First-principles data

crystal, space group, system, theory, remark, result, observed
Al8Fe4Th, I4/mmm, under uniaxial strain of +1.5% in the [110] direction, GGA-PBEsol, -, average transverse strain -0.331 %, -
CGe2Si5, Pmm2, +3.6% [010]/[001] shear strain, rev-vdW-DF2, -, density of states within about 0.2 eV of the Fermi energy 0.038 states/eV per atom, -
Ag9AuBiIn, P3m1, -, GGA-PBE, -, theoretical density 10.71 g/cm^3; mean NN distance 2.937 Å; unit cell dimension a 6.030 Å; c-axis length 7.344 Å; average distance from the Au site to its 12 nearest neighbors 2.977 Å, -
CuPt-ordered GaP0.5As0.5, -, -, HSE06@PBE, -, computed direct band gap 1.463 eV, "GaP0.5As0.5 (alloy, F-43m): smallest direct gap = 2.04 eV (polycrystal, 1e+17 carriers per cm³, 300 K, electroreflectance)"
GaGe, I-4m2, -, r2SCAN+SOC, doubtful: it includes the strain energy of another functional's geometry, E_form 0.24 eV per atom, -
ordered In0.5Sc0.5N, P-4m2, (001) plane strained biaxially by +0.5%, GGA-PBEsol, -, static dielectric constant 12.4, -
Se2Zr, -, "2D slab, +2.4% uniaxial strain along the shortest lattice vector, other dimensions fixed", GGA-PBE, -, electron affinity (EA) 5.10 eV, -
SrGa2Al2, Imm2, -, GGA-PBEsol, -, E_form -0.33 eV per atom, -
MoTi, Cmmm, under uniaxial strain of +2% in the [001] direction, DFT-LDA, -, unit cell dimension a 3.088 Å; b lattice parameter 4.558 Å; c-axis length 4.287 Å; theoretical density 7.914 g/cm^3; mean NN distance 2.642 Å; shortest Ti nearest-neighbour distance 2.642 Å, -
ordered Si0.1Ge0.9, Imm2, (100) plane strained biaxially by -1.5%, GGA-PBEsol, -, energy relative to the unstrained structure 5.392 meV per atom; average in-plane stress (tensile positive) -2.548 GPa, -
Ba4CdSn2Tl, R-3m, -, GGA-PBE, -, V/N 38.6 Å³/atom, -
4H-Se2Sn, P6_3mc, -, GW (G₀W₀@PBE), -, computed electronic band gap 1.02 eV, Se2Sn (P-3m1): band gap = 1.31 eV (indirect absorption edge at 5-300 K)
PbSb, P-6m2, -, TPSS, -, V/N 29.0 Å³/atom, -
AgInO6V2, Cmcm, -, r2SCAN meta-GGA, -, maximum local spin moment 1.050 μB, -
Hg2O7Pt2, Fd-3m, under uniaxial strain of +2% in the [001] direction, PET-OMAD-S (machine-learned potential), -, V/N 12.0 Å³/atom, -
CoGeNiSi, Pmm2, under uniaxial strain of +0.8% in the [001] direction, PET-OMat-S (machine-learned potential), doubtful: it relaxed to a cell whose proportions differ from the given one's by over 8%, energy relative to the unstrained structure 0.495 meV per atom; uniaxial stress (tension positive) 1.814 GPa, -
CuAu-ordered InGaP2, P-4m2, -, revTPSS, -, V/N 23.0 Å³/atom, -
Mn2O10P3, P2_1/m, -, PBE+U, -, V/N 12.4 Å³/atom, -
LuNi5, P6/mmm, -, RPBE, -, density of states within about 0.2 eV of the Fermi energy 0.995 states/eV per atom; spin polarization near the Fermi level -40.10 %; maximum local spin moment 0.390 μB, -
CoGe2Ni3Si2, Pmm2, under uniaxial strain of -1.2% in the [010] direction, r2SCAN meta-GGA, -, V/N 12.0 Å³/atom, -
Li2O5Sn2, Ccc2, -, GGA-PBEsol, -, E_form -1.68 eV per atom, -
GaTe, -, "2D slab, ε_biax = +1% in plane", GGA-PBE, -, electron affinity (EA) 3.55 eV, -
ordered Cd0.5Zn0.5S, P3m1, -, HSE06@PBE, -, computed direct band gap 2.443 eV, -
Al5N6Y, P-3m1, external pressure of 12 GPa, GGA-PBEsol, -, V/N 8.8 Å³/atom, -